- NaBiTi2O2F8 (P1): r2SCANh calculated least direct gap 4.90 eV, density 4.25 g/cm³
- CsRbMgGeTe4 (I-4): r2SCAN+rVV10 density 4.37 g/cm³, energy above competing phases 38 meV/atom, cohesive energy 3.02 eV/atom
- Ag4CdP12 (P21/c): DFT (r2SCAN) bulk modulus 69 GPa
- Tl2Ga4Te9 (P4/m): hybrid DFT (HSE06) calculated band gap 1.38 eV
- CdGa4As4S (R3m), (11-20) surface: DFT (r2SCAN) surface energy 0.65 J/m²
- CsIn5Te8 (P2): hybrid DFT (HSE06) calculated band gap 1.20 eV
- GeS (P6_3mc): HSEsol volume 28.4 Å³ per atom [lab value: GeS (Pnma): volume 20.48 Å³/atom (diffraction)]
- Be2PF (R-3m), element: P: an NMR calculation (GIPAW in r2SCAN-L, calibrated on measured shifts) shift of ³¹P -436 ppm
- CsRh5S8 (C2/m), temperature: 600, bands: hse06, carriers: holes, doping: 19: AMSET without the carriers' screening of phonons (r2SCAN's bands fitted to HSE06's, with spin-orbit coupling) Seebeck coefficient with 10¹⁹ holes per cm³ at 600 K by AMSET 514 μV/K, peak power factor with holes at 600 K by AMSET 18.8 μW/(cm K²), peak power factor with holes at 600 K by AMSET along the best axis 30.3 μW/(cm K²), ratio of the best axis's peak power factor with holes at 600 K by AMSET to the worst axis's at that doping 6.4, peak figure of merit with holes at 600 K for an assumed lattice 0.84
- Li12B4O3N (R3m), no spin: DFT (r2SCAN) formation energy -0.92 eV per atom
- B11 TiCu: DFT (r2SCAN) bulk modulus 145 GPa
- RhAsS (P2_13): HISS calculated band gap by HISS 2.34 eV, calculated excess of the least direct gap over the band gap by HISS 0.34 eV [lab value: RhAsS (phase not stated): band gap 1.2 eV]
- ScZrNi4B4C2 (P4mm), spin-orbit: if heavy: DFT (r2SCAN) logarithmic mean energy of the phonons that couple in r2SCAN, with any correction for spin-orbit coupling 22.9 meV, London penetration depth without defects in r2SCAN, with any correction for spin-orbit coupling 76 nm, coherence length without defects in r2SCAN, with any correction for spin-orbit coupling 39 nm, spread of the superconducting gap over the Fermi surface in r2SCAN, with any correction for spin-orbit coupling 75 %, product of λ and the phonons' mean square energy in r2SCAN, with any correction for spin-orbit coupling 996 meV², depairing current density without defects 44 MA/cm²
- HgGeSe3 (P2221): hybrid DFT (HSE06) calculated least direct gap 1.59 eV
- Ca2CoVO6 (P2_1/c): r2SCAN+U static dielectric constant 42.6
- Ta4C3 (R3m): DFT (r2SCAN) density 14.67 g/cm³, energy above competing phases 59 meV/atom, cohesive energy 8.47 eV/atom, states at Fermi level 0.19 per eV per atom